Simulation summary

DFT-HSE06 predicts that Sr2ZrTiO6 (space group I4/m) has a theoretical electronic band gap of 4.21 eV.

DFT-HSE06 gives ZnCdCaS3 (space group #156) (-2% isotropic strain within the (0001) plane) a theoretical electronic band gap of 2.41 eV.

HSE06@PBE predicts that ZrHfSr2O6 (space group #123) has a theoretical electronic band gap of 5.37 eV.

vdW-DF-cx gives NbVO4 (space group #65) (+3% biaxial (010) strain at constant perpendicular cell length) a theoretical electronic band gap of 0.00 eV.

DFT (LDA) predicts that Bi2Mg2Ca (space group #164) has a theoretical electronic band gap of 0.48 eV.

DFT-r2SCAN predicts that Au4NI (space group #119) has a theoretical electronic band gap of 0.00 eV.

HSEsol predicts that ordered Ge2.5Si0.5N4 (space group #6) has a theoretical electronic band gap of 3.61 eV.

GW (G0W0 from PBE) gives KCsHCl (space group #99) (uniaxial ε_[001] = +2.4%, ε⊥ = 0) a theoretical electronic band gap of 5.25 eV.

DFT-PBE predicts that Mn2K2O3 (space group #14) (-1.5% isotropic strain within the (100) plane) has a theoretical electronic band gap of 0.00 eV.

HSE06@PBE gives CdZn2S3 (space group P3m1) a theoretical electronic band gap of 2.38 eV.

DFT-PBEsol predicts that CoFeB2 (space group #11) (uniaxial strain ∥ [001]: +3%) has a theoretical electronic band gap of 0.00 eV.

GFN1-xTB (tight binding) predicts that Si3CGe2 (space group P3m1) (+3% biaxial strain in the (0001) plane) has a theoretical electronic band gap of 0.00 eV.

HSEsol predicts that a 2D sheet of WSO6 has a theoretical electronic band gap of 0.00 eV.

AM05 gives FeVC (space group #156) (external pressure of 8 GPa) a theoretical electronic band gap of 0.00 eV.

GW (G0W0 from PBE) gives HfZrO4 (space group P-4m2) a theoretical electronic band gap of 5.90 eV.

PBE+D3(BJ) gives orthorhombic MgGeN2 (space group Pna21) (-3% biaxial strain in the (001) plane) a theoretical electronic band gap of 2.83 eV. Measurements on MgGeN2 (Pna21) find a band gap of 4.28 eV (film, optical transmittance).